{"compound": "MoRu2Al", "space_group": "Fm-3m", "method": "AM05", "remark": "without LO-TO splitting", "top optical phonon [cm⁻¹]": 328}
{"compound": "CdTe", "method": "LDA", "remark": "without LO-TO splitting", "top optical phonon [cm⁻¹]": 149, "measured": "highest zone-centre phonon 141 cm⁻¹ (Raman scattering)"}
{"compound": "half-Heusler TiCoSb", "space_group": "F-43m", "system": "at 8 GPa", "method": "GGA-PBEsol", "remark": "without LO-TO splitting", "top optical phonon [cm⁻¹]": 288, "measured": "TiCoSb (half-Heusler, F-43m) at ambient pressure: highest zone-centre phonon 264 cm⁻¹ (300 K, Raman spectroscopy)"}
{"compound": "CuGeP2", "space_group": "I-42d", "method": "PET-OMAD-S (machine-learned potential)", "remark": "without LO-TO splitting", "top optical phonon [cm⁻¹]": 361}
{"compound": "TiIrCoAl", "space_group": "P4mm", "method": "PET-OMat-S (machine-learned potential)", "remark": "without LO-TO splitting", "top optical phonon [cm⁻¹]": 385}
{"compound": "InGaN2", "space_group": "P3m1", "method": "GGA-PBEsol", "remark": "without LO-TO splitting", "top optical phonon [cm⁻¹]": 646}
{"compound": "ZnTe", "space_group": "F-43m", "system": "-0.8% biaxial strain in the (001) plane", "method": "PBE+D3(BJ)", "remark": "without LO-TO splitting", "top optical phonon [cm⁻¹]": 200, "measured": "unstrained ZnTe (zinc blende, F-43m): highest zone-centre phonon 177 cm⁻¹ (single crystal, 300 K, off-resonance Raman)"}
{"compound": "Hf3TiN4", "space_group": "P4/mmm", "method": "PET-OMAD-S (machine-learned potential)", "remark": "without LO-TO splitting", "top optical phonon [cm⁻¹]": 644}
{"compound": "rock salt LiBr", "space_group": "Fm-3m", "system": "pressurized to 15 GPa", "method": "GGA-PBE", "remark": "without LO-TO splitting", "top optical phonon [cm⁻¹]": 330, "measured": "LiBr (Fm-3m): highest zone-centre phonon 171 cm⁻¹ (film, 295 K, far-infrared transmission minimum)"}
{"compound": "NbMo2", "space_group": "I4/mmm", "method": "GGA-PBEsol", "remark": "without LO-TO splitting", "top optical phonon [cm⁻¹]": 262}
{"compound": "HfVCSi", "space_group": "P4/mmm", "system": "on the lattice of HfZrCSi", "method": "GGA-PBEsol", "remark": "without LO-TO splitting", "top optical phonon [cm⁻¹]": 459}
{"compound": "D022 TaAl3", "system": "-3.6% biaxial strain in (110), no Poisson relaxation", "method": "GGA-PBEsol", "remark": "without LO-TO splitting", "top optical phonon [cm⁻¹]": 427}
{"compound": "rhombohedral Al4C3", "space_group": "R-3m", "system": "-2.4% biaxial strain in (0001), no Poisson relaxation", "method": "GGA-PBEsol", "remark": "without LO-TO splitting", "top optical phonon [cm⁻¹]": 871, "measured": "unstrained Al4C3 (R-3m): highest zone-centre phonon 864.4 cm⁻¹ (powder, Raman)"}
{"compound": "CdZnS2", "space_group": "R3m", "method": "PET-OMAD-S (machine-learned potential)", "remark": "without LO-TO splitting", "top optical phonon [cm⁻¹]": 322}
{"compound": "CdS", "space_group": "P63/mmc", "method": "GGA-PBEsol", "remark": "without LO-TO splitting", "top optical phonon [cm⁻¹]": 264, "measured": "CdS (F-43m): highest zone-centre phonon 246 cm⁻¹ (film, 4.1 nm, 100 K, in situ resonant Raman)"}
{"compound": "NaHF2", "space_group": "R-3m", "system": "pressurized to 6 GPa", "method": "LDA", "remark": "without LO-TO splitting", "top optical phonon [cm⁻¹]": 2004, "measured": "NaHF2 (R-3m) at ambient pressure: highest zone-centre phonon 1500 cm⁻¹ (A2u, HF2 asymmetric stretch, broad band, vibrational and neutron spectroscopy)"}
{"compound": "HfTi3C4", "space_group": "P4/mmm", "method": "r²SCAN", "remark": "without LO-TO splitting", "top optical phonon [cm⁻¹]": 705}
{"compound": "Ga3N2As", "space_group": "I-4m2", "method": "GGA-PBEsol", "remark": "without LO-TO splitting", "top optical phonon [cm⁻¹]": 553}
{"compound": "stishovite (SiO2)", "system": "pressurized to 4 GPa", "method": "GGA-PBEsol", "remark": "without LO-TO splitting", "top optical phonon [cm⁻¹]": 943, "measured": "SiO2 (rutile (stishovite), P42/mnm) at ambient pressure: highest zone-centre phonon 967 cm⁻¹ (Raman scattering)"}
{"compound": "hcp Cd", "system": "pressurized to 4 GPa", "method": "GGA-PBEsol", "remark": "without LO-TO splitting", "top optical phonon [cm⁻¹]": 135}
{"compound": "TiMoN2", "space_group": "P-6m2", "method": "GGA-PBE", "remark": "without LO-TO splitting", "top optical phonon [cm⁻¹]": 583}
{"compound": "ZrSnS4", "space_group": "I-4", "method": "GGA-PBEsol", "remark": "without LO-TO splitting", "top optical phonon [cm⁻¹]": 368}
{"compound": "LiI", "space_group": "Fm-3m", "method": "GGA-PBE", "remark": "without LO-TO splitting", "top optical phonon [cm⁻¹]": 106, "measured": "LiI (Fm-3m): highest zone-centre phonon 144 cm⁻¹ (film, far-infrared transmission)"}
{"compound": "InAs", "method": "GGA-PBE", "remark": "without LO-TO splitting", "top optical phonon [cm⁻¹]": 199, "measured": "highest zone-centre phonon 216.3 cm⁻¹ (Raman line scan)"}
{"compound": "3C-SiC", "space_group": "F-43m", "system": "at 10 GPa", "method": "AM05", "remark": "without LO-TO splitting", "top optical phonon [cm⁻¹]": 827, "measured": "SiC (3C (zinc blende), F-43m) at ambient pressure: highest zone-centre phonon 797.5 cm⁻¹ (292 K, FTIR reflectance)"}
{"compound": "β-Li3Sb", "system": "[001]–[110] shear strain: +1.8%", "method": "GGA-PBEsol", "remark": "without LO-TO splitting", "top optical phonon [cm⁻¹]": 356}
{"compound": "LaAuGa", "space_group": "P63/mmc", "method": "r²SCAN+D3(BJ)-ATM", "remark": "without LO-TO splitting", "top optical phonon [cm⁻¹]": 177}
{"compound": "NiSi2", "space_group": "Fm-3m", "system": "pressurized to 4 GPa", "method": "r²SCAN", "remark": "without LO-TO splitting", "top optical phonon [cm⁻¹]": 349}
{"compound": "InAl2N3", "space_group": "I-4m2", "method": "GGA-PBEsol", "remark": "without LO-TO splitting", "top optical phonon [cm⁻¹]": 716}
{"compound": "LiZnN", "space_group": "F-43m", "method": "LDA", "remark": "without LO-TO splitting", "top optical phonon [cm⁻¹]": 498}
{"compound": "alpha-Sn", "space_group": "Fd-3m", "system": "+2% uniaxial strain along [111], other dimensions held", "method": "PET-OMat-S (machine-learned potential)", "remark": "without LO-TO splitting", "top optical phonon [cm⁻¹]": 174, "measured": "Sn (diamond cubic (alpha-Sn), Fd-3m): highest zone-centre phonon 198 cm⁻¹ (film, 300 K, Raman spectroscopy)"}
{"compound": "rock salt ZnO", "method": "GGA-PBEsol", "remark": "without LO-TO splitting", "top optical phonon [cm⁻¹]": 236, "measured": "ZnO (P63mc): highest zone-centre phonon 552 cm⁻¹ (the silent B1 mode, at 10 K, by inelastic neutron scattering, on a single crystal)"}